Simulation summary

CdCl6SbTl (space group P312), (11-20) facet, 3.4 Å film / DFT (PBEsol) / CBM depth below vacuum: 4.2 eV
Ba4BiI5 (space group Immm), (100) facet, 5.2 Å film / BEEF-vdW / CBM depth below vacuum: 2.7 eV
AuRbS2Se (space group C2/c), (010) facet, 12.4 Å film / hybrid DFT (HSE06) / CBM depth below vacuum: 2.3 eV
HfPt2Se8Ti, atomically thin sheet / HISS (remark: doubtful) / CBM depth below vacuum: 4.3 eV
indium monoselenide, atomically thin sheet / rSCAN / CBM depth below vacuum: 4.4 eV
Cl2F2La2Se (space group R-3m), atomically thin sheet, 2 layers / HISS / CBM depth below vacuum: 3.6 eV
TlHCl2 (space group P21/m), sheet, 2 layers / SCAN+rVV10 / CBM depth below vacuum: 3.5 eV
AlCl6In (space group C2), atomically thin sheet, 4 layers / rVV10 / CBM depth below vacuum: 4.6 eV
germanium selenide (space group R-3m), atomically thin sheet, 4 layers / rVV10 / CBM depth below vacuum: 4.6 eV [experimental value: GeSe (Pnma): electron affinity = 4.27 eV (ionisation energy less the band gap)]
CdO2Zn (space group Pna21), (100) facet, 14.7 Å film / DFT (PBEsol) / CBM depth below vacuum: 5.3 eV
Cl3CsGa (space group P-1), (010) facet, 13.3 Å film / hybrid DFT (HSE06) / CBM depth below vacuum: 1.5 eV
Cs2FeH6Na (space group P-3m1), (11-20) facet, 12.3 Å film / optPBE-vdW / CBM depth below vacuum: 2.3 eV
GaRhSe3, atomically thin sheet / r²SCAN+D3(BJ) / CBM depth below vacuum: 4.7 eV
InGaAl2P2Sb2 (space group Cm), (010) surface, 8.3 Å film / DFT (r2SCAN) / CBM depth below vacuum: 3.7 eV
RbAlPH (space group P63mc), (11-20) surface, 7.9 Å film / DFT (r2SCAN) / CBM depth below vacuum: 1.6 eV
Pb5SSe4 (space group I4/m), (110) facet, 13.6 Å film / DFT (PBEsol) / CBM depth below vacuum: 3.8 eV
MoSeTe3W (space group Pmn21), atomically thin sheet, 2 layers / MVS (remark: doubtful) / CBM depth below vacuum: 4.4 eV
Ge2Si (space group P21), (100) facet, 11.7 Å film, hydrogen-capped / DFT (r2SCAN) / CBM depth below vacuum: 3.7 eV
Fr2NaInF6 (space group Fm-3m), (110) surface, 9.5 Å film / hybrid DFT (HSE06) / CBM depth below vacuum: 2.1 eV
Al2Ga2PSb3 (space group Cm), (010) facet, 10.5 Å film / hybrid DFT (HSE06) / CBM depth below vacuum: 4.1 eV
AgMgP (space group F-43m), (110) facet, 4.3 Å film / DFT (r2SCAN) / CBM depth below vacuum: 3.5 eV
MnPt2Se6, neutral Pt vacancy in a sheet, 27-atom cell / DFT (r2SCAN) (remark: doubtful) / CBM depth below vacuum: 4.9 eV
BaF6Mo, film with its surfaces parallel to the (11-20) planes, about 11 Å thick (on the ordered crystal's own axes), with H for the outermost F / HISS / CBM depth below vacuum: 5.0 eV
LiNaSe2Zn (space group C2/m), (110) facet, 11.4 Å film / DFT (PBEsol) / CBM depth below vacuum: 3.2 eV